We ran r²SCAN on Cs2Ti2O5 (C2/m, No. 12) and found that its lattice thermal conductivity along the a axis at 300 K from the Boltzmann transport equation with r2SCAN is 2.80 W/m-K, its b-axis lattice thermal conductivity at 300 K from the Boltzmann transport equation with r2SCAN is 3.44 W/m-K, its c-axis lattice thermal conductivity at 300 K from the Boltzmann transport equation with r2SCAN is 1.44 W/m-K, its MFP below which phonons contribute 50% of κ_lat at 300 K (r²SCAN, BTE) is 5.0 nm, its average lattice thermal conductivity κL at 300 K without isotope scattering (Boltzmann transport equation, r2SCAN) is 2.53 W/m-K and its four-phonon contribution to the total scattering rate of heat-carrying phonons at 300 K (BTE, r2SCAN) is 13.0 %. We ran r²SCAN on Ca3CrS5 (P63/mcm) and found that its polarization contrast in reflectance at 633 nm is 10 points, its ⟨ε2^inter⟩ (λ = 800–2500 nm) is 0.4, its volume-normalized absorption cross-section of a small spherical particle in water, averaged over λ = 700–1350 nm is 8.9 μm² per μm³ and its volume-normalized absorption cross-section of a small spherical particle in water, averaged over λ = 400–700 nm is 7.2 μm² per μm³. We ran r²SCAN on Ca5Ni2P (I4/mcm, No. 140) and found that its magnetic moment per atom is 0.00 μB/atom. When Li2MgO2 (P-3m1) is calculated with HSE, the magnetic moment per atom is 0.00 μB/atom. We ran r²SCAN+DMFT at 600 K with a U on the anions, paramagnetic, from the conductivity under 0.5 eV on LiNbO3-type PbNiO3 (double counting: following, bands: r2scan, kelvin: 600, wavelength: 5000) and found that its effective plasma frequency ωp from the DMFT optical spectral weight below 0.5 eV is 0.79 eV. We ran r²SCANh on Na4Cu3FeO8 (P2/m, No. 10) and found that its crystallographic density Dx is 4.48 g/cm^3 and its energy above the convex hull of competing phases is 25 meV/atom. We ran r²SCAN on Ti8SnSi7 (P-1, No. 2) and found that its absolute ratio of negative- to positive-Grüneisen mode contributions to thermal expansion at 300 K, calculated with r²SCAN is 0.00 % and its r2SCAN full-QHA average linear CTE at 300 K is 8.9 ×10⁻⁶ K⁻¹. When CsBaNbS4 (P2_1/m, No. 11) is calculated with r²SCAN, the crystallographic density Dx is 3.43 g/cm^3, the energy above the convex hull of competing phases is 10 meV/atom and the atomisation energy per atom is 4.71 eV per atom. When Zr4CoAg (P4/mmm, No. 123) is calculated with r²SCAN, the formation energy from the elements is -0.15 eV per atom. When CuIn4 (Im-3m, No. 229) is calculated with r²SCAN+rVV10, the a-axis plasma frequency is 8.19 eV, the plasma energy along the b direction is 8.19 eV, the c-axis plasma frequency is 8.19 eV and the maximum directional plasma frequency ωp,max is 8.19 eV. We ran r²SCAN+rVV10 on hexagonal TaSi2 and found that its shear modulus is 160 GPa and its modulus of elasticity is 378 GPa. In the lab, it shows a shear modulus of 151 GPa (295 K, resonant ultrasound spectroscopy) and a Young's modulus of 359 GPa (295 K, resonant ultrasound spectroscopy). When Sc5Al4 (P6_3/mcm, No. 193) is calculated with r²SCAN, the intermediate principal plasma energy normalized to the largest is 0.57, the flat-surface absorptance averaged over the solar spectrum is 41 %, the visible light transmission (VLT) at 10 nm film thickness is 35 %, the −ε1/ε2 at 633 nm is 0.47, the optical reflectance for 633 nm light is 59 % and the polarization contrast in reflectance at 633 nm is 8 points. When NiPdSi2 (Pmc2_1, No. 26) is calculated with r²SCAN+rVV10, the bulk elastic modulus is 178 GPa. When the (10-11) surface of FeSn2 (P6222) is calculated with r²SCAN, the surface formation energy is 0.64 J m⁻². When Ba2Ge3 (Cmcm, No. 63) is calculated with r²SCAN, the magnetic moment per atom is 0.00 μB/atom. When WO2F (C2/c, No. 15) is calculated with Boltzmann equation in r²SCAN+U (remark: without scattering by spins), the ratio of the largest to the smallest principal lattice thermal conductivity at 300 K in r2SCAN with a Hubbard U correction is 1.27, the lattice thermal conductivity along the least conductive direction at 300 K (r2SCAN+U) is 10.12 W/m-K and the Tr(κph)/3 at 300 K from the phonon Boltzmann equation at the r2SCAN+U level is 11.86 W/m-K. When K3Nb8O10F4 (P4mm, No. 99) is calculated with r²SCAN, from the Fermi surface, the average Drude plasma frequency is 2.07 eV. We ran r²SCAN on a (11-20)-oriented surface of Hf5Sn3 (P6_3/mcm, No. 193) and found that its workfunction is 4.58 eV. When high-temperature cubic KClO4 is calculated with a learned potential, harmonic, on a structure that the potential relaxed and DFT didn't, the wavenumber of the lowest-lying q = 0 optical phonon computed with an ML potential (negative for an unstable mode) is -94 cm⁻¹, the MLIP highest zone-center phonon frequency without the non-analytical correction is 1122 cm⁻¹, the phonon ω_min over cell-doubling q (ML potential, < 0 if imaginary) is -94 cm⁻¹, the largest imaginary phonon frequency from a machine-learning potential (given as negative, 0 if none) is -94 cm⁻¹ and the phonon ω_max (MLIP) is 1186 cm⁻¹. We ran r²SCAN+rVV10 on CuAl2S4 (Fd-3m) and found that its volume is 17.1 Å^3/atom. We ran r²SCAN+rVV10 on a (11-20)-oriented surface of Cd2TeS (R3m, No. 160) and found that its ionization potential is 5.53 eV. We ran r²SCAN on γ-LiFeO2 (I41/amd) and found that its formation energy from the elements is -1.91 eV per atom. In experiments on LiFeO2 (cubic, Fm-3m), the formation enthalpy is -769 kJ/mol (298 K). When Sc5Mg4 (I4/mmm, No. 139) is calculated with GGA-PBEsol, the crystallographic density Dx is 2.58 g/cm^3, the energy above the convex hull of competing phases is 45 meV/atom and the density of states at the Fermi level is 1.25 per eV per atom. When Gd2SeI2 (R-3m, No. 166) is calculated with r²SCAN+rVV10, the shear modulus is 13 GPa and the modulus of elasticity is 34 GPa.